Calculated properties

At the PBE0 level, Mg2ZnSe2Te (Cmc2_1) shows a computed smallest direct gap of 3.740 eV.
At the DFT-PBEsol level, La4FeCuCo2Ge8 (Cm) shows a volume of 19 Å3/atom.
According to DFT-r2SCAN, CeNi (Cmcm) has a D(E) averaged from about 0.2 eV below to about 0.2 eV above E_F of 2.012 states/eV per atom and a mean magnitude of the group velocity on the Fermi surface of 1.652 10⁵ m/s.
At the HSE06+D3(BJ) level, VWS3Se (P3m1) shows a volume of 17 Å3/atom.
At the DFT-r2SCAN level, In2B2As3Sb (Fmm2) (2 GPa) shows a D(E) averaged from about 0.2 eV below to about 0.2 eV above E_F of 0.040 states/eV per atom.
At the DFT-r2SCAN level, Sr4Zr3O10 (I4/mmm) (+2% strain applied along the [100] axis) shows an effective mass of electrons of 0.55 m_0.
According to DFT-r2SCAN, aluminium tantalate (P1) has a volume of 10 Å3/atom. When AlTaO4 (C2/m) is measured, the volume is 11.73 Å³/atom (diffraction).
At the DFT-r2SCAN level, CaMg5Se6 (C2/m) shows a formation energy from the elements of -1.6 eV per atom.
According to r2SCAN+D3(BJ)-ATM, C4H6N4O3S2 (P-1) (1 GPa) has a volume of 10 Å3/atom. Experiment gives C4H6N4O3S2 (P-1) at ambient pressure a volume of 10.81 Å³/atom (100 K, diffraction).
According to SG4, Na2SiS3 (C2/m) has a volume of 22 Å3/atom.
At the DFT-PBEsol level, delafossite copper scandium oxide (R-3m) (remark: doubtful) shows a hole effective mass m_h* harmonically averaged over directions of 0.900 m_0.
According to DFT-r2SCAN, Mg2Ta3O8 (C2/m) has a unit-cell edge length a of 10.92 angstrom, a b of 5.994 angstrom, a c-axis lattice parameter of 5.066 angstrom, a ρ of 7.806 g/cm³, a mean nearest-neighbor separation of 2.018 angstrom and a lattice parameter β (conventional cell) of 112.6 degrees.
According to DFT-r2SCAN, B2 W0.5Mo0.5 ((001) in-plane biaxial strain of +1%) has a D(E) averaged from about 0.2 eV below to about 0.2 eV above E_F of 0.478 states/eV per atom, a mean magnitude of the group velocity on the Fermi surface of 6.400 10⁵ m/s, a strain energy per atom of 5.171 meV/atom and a mean biaxial stress (tension positive) of 5.549 GPa.
At the HSEsol level, Ni2MoS2Se4 (P3m1) (constrained to the V2MoS2Se4 lattice) shows a computed band gap of 0.0 eV.
At the r2SCAN+D3(BJ) level, Na2H11PO8 (Pmn21) (+3% uniaxial strain along [100]) shows a longest H–X distance (X = first-shell neighbor) of 1.411 angstrom and a ⟨ε_⊥⟩ of -0.796 %.
At the DFT-r2SCAN level, KHBr2 (I4/mcm) (+3% shear strain between [001] and [100]) shows an effective mass of electrons of 0.36 m_0.
According to DFT-PBEsol, CrVO4-type PVO4 (Cmcm) (+−+− spin arrangement) has a magnetic moment of 0.0 Bohr magnetons per atom.
At the HSE12s level, CoNiAlSi2 (P2/c) shows a computed band gap of 0.0 eV.
At the HSEsol level, EuPd2Si2 (P4/nmm) shows a computed band gap of 0.0 eV.
According to DFT-HSE06, Sc6MnZnN2 (R32) has a computed band gap of 0.0 eV.
According to rVV10, C7H12Cl6N6O6 (C2) (2 GPa) has a lowest Γ-point phonon frequency excluding acoustic modes (imaginary reported as negative) of 55.80 cm^-1.
According to DFT-HSE06, lithium niobate-type magnesium metatitanate ((0001) in-plane biaxial strain of -1%) has a unit-cell edge length a of 5.009 angstrom, a c-axis lattice parameter of 13.79 angstrom, a ρ of 3.994 g/cm³, a mean nearest-neighbor separation of 1.875 angstrom, a shortest O nearest-neighbour distance of 1.836 angstrom and a longest O–X distance (X = first-shell neighbor) of 2.127 angstrom. As measured, MgTiO3 (LiNbO3-type, R3c) has a = 5.077, c = 13.716 Å (quenched from 21 GPa and 1600 °C, measured at ambient pressure, powder X-ray diffraction). As measured, unstrained MgTiO3 (R-3) has a density of 3.85 g/cm³.
At the WC level, HfSc2Cu (P4/mmm) shows a computed band gap of 0.0 eV.
At the rSCAN level, MgLa2SiO6 (R-3) shows a computed band gap of 4.5 eV.